Calculated properties

DFT-PBEsol run on SiO2 (space group Cc), -4.5% uniaxial strain along [100] finished: atomic volume = 15 Å3/atom [measured: unstrained SiO2 (Cc): volume = 14.74 Å³/atom (diffraction)]
DFT (r2SCAN) run on ordered In0.5Al0.5P (space group P3m1, No. 156) finished: atomic volume = 23 Å3/atom
PET-OMat-S+D3(BJ) (machine-learned potential) run on beta-InGaO3 finished: atomic volume = 13 Å3/atom [measured: InGaO3 (P63/mmc): volume = 11.42 Å³/atom (diffraction)]
DFT-PBEsol run on Fe3Co3Zn2C2 (space group P4mm, No. 99), +2% biaxial strain parallel to (001) finished: atomic volume = 11 Å3/atom
r2SCAN+D3(BJ) run on Sn5MgO6 (space group P4mm, No. 99) finished: atomic volume = 17 Å3/atom
PET-OMat-S (machine-learned potential) run on Ba2LaNbO6 (space group C2/m, No. 12), +1.5% biaxial strain parallel to (010) finished: atomic volume = 17 Å3/atom [measured: unstrained Ba2LaNbO6 (C2/m): volume = 15.61 Å³/atom (300 K, diffraction)]
DFT-PBEsol run on TaVSe5 (space group I4mm, No. 107), external pressure of 1 GPa finished: atomic volume = 35 Å3/atom
PET-OMat-S (machine-learned potential) run on MgCuPCl (space group P4/mmm, No. 123) finished: atomic volume = 18 Å3/atom
DFT (r2SCAN) run on LuGa3 (space group Pm-3m) finished: atomic volume = 18 Å3/atom [measured: volume = 18.11 Å³/atom (diffraction)]
DFT-PBE run on Hf2V2GeSi (space group P4mm, No. 99) finished: atomic volume = 16 Å3/atom
DFT-PBEsol run on ZnTe (space group F-43m) finished: atomic volume = 28 Å3/atom [measured: volume = 28.08 Å³/atom (diffraction)]
DFT-PBEsol run on Ir2Si (space group P63/mmc, No. 194), external pressure of 20 GPa finished: atomic volume = 13 Å3/atom